{"formula": "Pb4STe3", "sg": "P4/mmm", "case": "under uniaxial strain of +2% in the [001] direction", "xc": "HSE06", "average volume per atom [A^3/atom]": 33.3}
{"formula": "IrNi5", "sg": "P-62m", "case": "at 4 GPa", "xc": "HSE06", "remark": "doubtful", "average volume per atom [A^3/atom]": 11.7}
{"formula": "YTi2S4I", "sg": "P4/mmm", "case": "-1% (001) biaxial strain", "xc": "PBEsol", "average volume per atom [A^3/atom]": 24.1}
{"formula": "argutite (GeO2)", "xc": "r2SCAN", "average volume per atom [A^3/atom]": 9.3, "experiment": "volume 9.21 Å³/atom (diffraction)"}
{"formula": "CeMnCuGe2", "sg": "I-4m2", "xc": "PBEsol", "average volume per atom [A^3/atom]": 17.2}
{"formula": "TaCoNi2", "sg": "P4/mmm", "xc": "SevenNet-l3i5 (machine-learned potential)", "average volume per atom [A^3/atom]": 12.3}
{"formula": "In3GaS4", "sg": "Cm", "case": "+2% biaxial strain in the (100) plane", "xc": "r²SCAN+D3(BJ)", "average volume per atom [A^3/atom]": 25.8}
{"formula": "BaZnAsF", "sg": "P4/nmm", "xc": "PBEsol", "average volume per atom [A^3/atom]": 20.7}
{"formula": "anatase TiO2", "sg": "I41/amd", "case": "+2% biaxial strain in the (001) plane", "xc": "PBEsol+U", "average volume per atom [A^3/atom]": 11.8, "experiment": "unstrained TiO2 (I41/amd): volume 12.01 Å³/atom (diffraction)"}
{"formula": "Y6WO12", "sg": "R-3", "xc": "PBEsol", "average volume per atom [A^3/atom]": 13.3, "experiment": "volume 13.45 Å³/atom (diffraction)"}
{"formula": "AgCuCl6", "sg": "R-3", "case": "under 4.5 GPa pressure", "xc": "CHGNet 0.3.0 (machine-learned potential)", "average volume per atom [A^3/atom]": 19.5}
{"formula": "Au6InSn2", "sg": "C2/m", "xc": "PBEsol", "average volume per atom [A^3/atom]": 19.6}
{"formula": "LiLaSe2", "sg": "R-3m", "xc": "WC", "average volume per atom [A^3/atom]": 25.0}
{"formula": "ZrPtSi", "sg": "Pnma", "case": "under uniaxial strain of +1.2% in the [100] direction", "xc": "PBEsol", "average volume per atom [A^3/atom]": 16.1, "experiment": "unstrained ZrPtSi (Pnma): volume 16.17 Å³/atom (295 K, diffraction)"}
{"formula": "Pt2Ge2SSe3", "sg": "I4/mmm", "case": "under 4 GPa pressure", "xc": "r2SCAN", "average volume per atom [A^3/atom]": 18.1}
{"formula": "Cd3MgS2Se2", "sg": "Cmmm", "case": "under uniaxial strain of +0.5% in the [010] direction", "xc": "MACE-MPA-0 (machine-learned potential)", "average volume per atom [A^3/atom]": 21.7}
{"formula": "CrNb2AlC3", "sg": "R3m", "xc": "PBEsol", "average volume per atom [A^3/atom]": 10.9}
{"formula": "Sr3Lu4O9", "sg": "R3", "xc": "PBEsol", "average volume per atom [A^3/atom]": 15.2}
{"formula": "Ti3S4Te2", "sg": "P3m1", "xc": "rev-vdW-DF2", "average volume per atom [A^3/atom]": 21.4}
{"formula": "Mg4PbP2Bi2", "sg": "P4/mmm", "xc": "PET-OMat-S (machine-learned potential)", "average volume per atom [A^3/atom]": 28.7}
{"formula": "ScNi2Pt2Au", "sg": "Imm2", "case": "+2.4% biaxial strain in the (001) plane", "xc": "PBEsol", "average volume per atom [A^3/atom]": 15.0}
{"formula": "MnPt6Ni5", "sg": "Immm", "xc": "PET-OMat-S (machine-learned potential)", "average volume per atom [A^3/atom]": 13.4}
{"formula": "Sr3Ge2O7", "sg": "I4/mmm", "case": "under uniaxial strain of +1.5% in the [110] direction", "xc": "PBEsol", "average volume per atom [A^3/atom]": 12.2}
{"formula": "AuCu3-type PuPt3", "xc": "AM05", "remark": "doubtful", "average volume per atom [A^3/atom]": 17.0, "experiment": "volume 17.32 Å³/atom (diffraction)"}
{"formula": "RuNb3C2N2", "sg": "P3m1", "xc": "MACE-MPA-0 (machine-learned potential)", "average volume per atom [A^3/atom]": 11.1}
{"formula": "Zn3STe2", "sg": "C222", "case": "C222-ordered", "xc": "PET-OMat-S (machine-learned potential)", "average volume per atom [A^3/atom]": 23.6}
{"formula": "AgCuBi", "sg": "I4/mmm", "xc": "PBEsol+D3(BJ)", "average volume per atom [A^3/atom]": 18.6}
{"formula": "Sr2Al2Se5", "sg": "Ima2", "xc": "PET-OMAD-S (machine-learned potential)", "average volume per atom [A^3/atom]": 25.9}
{"formula": "SO2", "sg": "P1", "xc": "r²SCAN+D3(BJ)", "average volume per atom [A^3/atom]": 17.3, "experiment": "SO2 (Aea2): volume 18.45 Å³/atom (143 K, diffraction)"}
{"formula": "Ti3SiC", "sg": "Cmcm", "xc": "LDA", "average volume per atom [A^3/atom]": 12.9}
{"formula": "Ga2Al2B3As7", "sg": "R3m", "xc": "PBEsol", "average volume per atom [A^3/atom]": 18.7}
{"formula": "AsOF", "sg": "Cc", "case": "+1% (100) biaxial strain", "xc": "rVV10", "average volume per atom [A^3/atom]": 16.7}